DFT results

MACE-MPA-0 (machine-learned potential) run on M'-YTaO4 finished: volume per atom = 12.7 Å3/atom; vs experiment: volume 12.25 Å³/atom (diffraction)
HSE06@PBE run on GaAl5N6 [P31m, #157], (10-10) face, thickness t = 9.4 Å finished: calculated Eg^dir = 4.120 eV
DFT-r2SCAN run on Al5BN6 [R3, #146], substitutional Ge on the B site, 1 out of 4 finished: substitution energy = 3.26 eV
DFT-PBE run on CaRh2 [Fd-3m], neutral Rh-on-Ca antisite, 24-atom cell finished: density of states N(E) averaged over approximately EF ± 0.4 eV = 1.144 states/eV per atom
HSE06@PBE run on CsAlBr4 [Pnma, #62], (001) face, thickness t = 5.1 Å finished: calculated VBM–CBM gap = 5.64 eV
DFT-PBE run on ScBi2SbTe6, substitutional Cd on the Bi site (site 2 of 2) in a sheet, 1 out of 4 (remark: doubtful) finished: electron work function = 5.01 eV
DFT-PBEsol run on Sc3InAlN5 [I4mm, #107], (110) face, thickness t = 8.9 Å finished: ionisation energy = 3.90 eV
DFT-r2SCAN run on In2PSb [P3m1] finished: calculated energy separation between the highest filled and lowest empty states = 0.000 eV